DFT results

[r²SCAN+U] Na2ZnTiO4 (C2), no spin: formation energy = -2.39 eV/atom
[r²SCAN+U] Na2MgMnF6 (R3): formation energy = -3.24 eV/atom
[r²SCAN+rVV10] W₄B₄Se₁₁S (P3̄m1, #164): formation energy = -0.48 eV/atom
[r²SCAN+rVV10] RbNbO₂ (rubidium niobium oxide) (Pma2, #28): formation energy = -2.31 eV/atom
[r2SCAN] barium iodate (Ba(IO₃)₂) (C2/c, #15): formation energy = -1.14 eV/atom; vs experiment: formation enthalpy = -1027 kJ/mol (compiled standard thermochemical table)
[r²SCAN+U] Cs₂SrVO₄ (cesium strontium vanadium oxide) (P2₁/m, #11): formation energy = -2.43 eV/atom
[r²SCAN+U] TiV2O6 (Pnnm): formation energy = -2.73 eV/atom
[r2SCAN] Hf₄C₃F₂ (P3̄m1, #164): formation energy = -1.82 eV/atom
[r2SCAN] AgCuIn₂S₄ (silver copper indium sulfide) (I4̄, #82): formation energy = -0.60 eV/atom
[r2SCAN] Lu₃Sc₂Ge₃ (lutetium scandium germanide) (P6₃/mcm, #193): formation energy = -0.91 eV/atom
[r2SCAN] ZnTe₂ (zinc telluride) (Pa3̄, #205): formation energy = -0.22 eV/atom
[r2SCAN] Tm15H4O15F11 (P3m1): formation energy = -3.81 eV/atom